crystal, symmetry, case, functional, remark, result, lab value
NiO, P63/mmc, -, HSE, -, theoretical band gap 4.38 eV, "NiO (rocksalt (cubic), Fm-3m): band gap = 4.3 eV"
Mn₂CoZnMgLiO₈, No. 31, -, r²SCAN+U, -, largest atomic moment 2.61 μB; magnetisation 0.00 T; lead of parallel spins over the best other order -2 meV per magnetic atom, -
GaLaSiO₅, No. 2, no spin, r²SCAN, -, energy of formation -2.98 eV/atom, -
Fe2Co4AlGe, R-3m, (01-15) surface, r²SCAN, -, surface energy 2.50 J/m2, -
chromium hafnium oxide CrHfO₅, No. 24, -, r²SCAN+rVV10, -, net moment 0.00 μB/atom, -
indium aluminum nitride In₃Al₂N₅, No. 4, -, r²SCAN, -, energy of formation -0.69 eV/atom, -
Fe₈Cu₃GeO₁₆, No. 115, -, r²SCAN+U, -, density 5.29 g/cm³; energy above competing phases 81 meV/atom; states at Fermi level 0.18 per eV per atom, -
iron molybdenum oxide FeMo₃O₆, No. 146, -, r²SCAN+U, -, shear modulus 68 GPa; Young's modulus 184 GPa, -
Mn2Sc2S5, P2/c, -, r²SCAN+rVV10, -, energy of formation -1.61 eV/atom, -
indium molybdenum oxide In₂MoO₆, No. 13, -, r²SCAN+rVV10, -, net moment 0.00 μB/atom, -
Sc₂Si₅Sb₃, No. 166, -, r²SCAN+rVV10, -, net moment 0.00 μB/atom, -
scandium silicide Sc₆Si, No. 57, -, r²SCAN, the magnetic order is undecided, largest atomic moment 0.44 μB; magnetisation 0.22 T; size of the spin polarisation at Fermi level 10 %; lead of parallel spins over the best other order -1 meV per magnetic atom, -
strontium titanium carbide SrTiC, No. 129, -, r²SCAN, -, net moment 0.00 μB/atom, -
gallium chromium oxide Ga₂CrO₅, No. 12, -, r²SCAN+U, -, density 5.34 g/cm³; energy above competing phases 36 meV/atom, -
lanthanum nickel manganese oxide La₂NiMnO₆, No. 5, -, r²SCAN+U, -, energy of formation -2.78 eV/atom, -
manganese cobalt germanide Mn₃Co₄Ge₆, No. 35, -, r²SCAN, -, density 8.06 g/cm³; energy above competing phases 118 meV/atom; cohesive energy 4.07 eV/atom; states at Fermi level 0.28 per eV per atom, -